DFT results

Task: estimate the r2SCAN+rVV10 result for Ca3PN (Pm-3m).
Answer: theoretical bandgap 1.10 eV

Task: estimate the DD-RSH-CAM result for metamunirite (sodium trioxovanadate(V)).
Answer: theoretical bandgap 6.89 eV
Measurements on NaVO3 (C2/c) find a band gap of 3.1 eV (powder, 295 K, diffuse reflectance).